Computed values

zirconium gallium nitride Zr2GaN (space group #194), ion: N, by: vacancy, directions: 1; r2SCAN (on a learned potential's structures, which DFT didn't relax again where its forces were small, with any size correction from that potential's own relaxations); E_m(V_N) along the lowest-barrier path: 2.74 eV
scandium hafnium nitride Sc2HfN3 (space group #139), (001) surface; r2SCAN; adsorption energy of intact NH3 (r²SCAN): -0.66 eV
Sb2Te2S (space group R-3m); r2SCAN+rVV10; vacuum level difference across the freestanding monolayer: 0.00 eV
intermetallic Hf3Ir (space group #121), compare: mixture; PBEsol; V_0 (PBEsol): 19.59 Å³ per atom; PBEsol formation enthalpy ΔH_f at 0 K: -0.524 eV/atom; maximum atomic moment m_max at the PBEsol level: 0.00 Bohr magnetons
PrPtSi (space group I41md); r2SCAN (remark: 4f moments left out); net magnetization: 0.0 μ_B/atom
TlAcO3 (space group P21/m); r2SCAN; atomic volume: 20 Å³ per atom
gadolinium boride GdB (space group #166); r2SCAN+rVV10; formation energy from the elements: -0.4 eV/atom
K2TiTeO6 (space group #146); derived from HSE06, and from the study of self-trapping (r2SCAN, with the carrier's self-interaction removed), with any spin-orbit correction; calculated bandgap with any SOC correction, minus the depth of the electron polaron level: 3.07 eV
intermetallic MgCu5 (space group #155); MS2; atomic volume: 12 Å³ per atom
(0001) CuSbS3 surface (space group #148); r2SCAN+rVV10; E_vac − E_VBM: 6.0 eV
lithium hafnium tungsten oxide Li2HfWO6 (space group #7); TASK; calculated E_g,dir^TASK − E_g,fund^TASK: 0.05 eV
MnFeAl (space group Pnma); r2SCAN; average formation energy E_f for a vacancy set: 2.03 eV
CeSn3 (space group Pm-3m); r2SCAN; crystal elongation from the Wulff construction: 1; flatness of the equilibrium crystal habit: 1; Wulff-averaged surface energy: 0.589 J/m²; ΔE_f (5 nm particle): -0.407 eV/atom; Wulff shape sphericity Ψ: 0.91
ThSiS (space group I4/mmm); r2SCAN+rVV10; formation energy from the elements: -1.5 eV/atom
lithium titanium niobium oxide LiTiNbO5 (space group #62); r2SCAN; shear modulus of elasticity: 59 GPa; E-modulus: 155 GPa
(03-4) intermetallic Mn3Fe9Rh surface (space group #1); r2SCAN; γ_surf: 2.3 J/m²
intermetallic TaW7 (space group #123), interstitial O atom; BEEF-vdW; interstitial oxygen binding energy: 0.05 eV; ΔV on adding one O atom: 7.6 Å³; net cell magnetic moment change ΔM for one added O atom: 0.00 Bohr magnetons
palladium boride Pd13B2 (space group #2), (011) surface; r2SCAN; electron work function: 4.6 eV
niobium nitride NbN (space group #189); r2SCAN; atomic volume: 11 Å³ per atom [lab value: NbN (Fm-3m): volume = 10.47 Å³/atom (diffraction)]
Ca35TaN12Te18 (space group #1); r2SCAN+rVV10; atomic volume: 25 Å³ per atom
zirconium copper tin hydride Zr3Cu3Sn3H2 (space group #189); r2SCAN; ρ: 8.01 g/cm3; ΔE vs. competing phases: 58 meV per atom; cohesive energy: 4.27 eV/atom; Fermi-level density of states: 0.33 per eV per atom
scandium tantalum nitride ScTa3N4 (space group #221); r2SCAN; atomic volume: 11 Å³ per atom
magnesium gold carbide Mg31AuC48 (space group #8); r2SCAN; bulk modulus K: 114 GPa
Ca3In2Cl8 (space group R-3m); HSE06; calculated energy band gap: 4.8 eV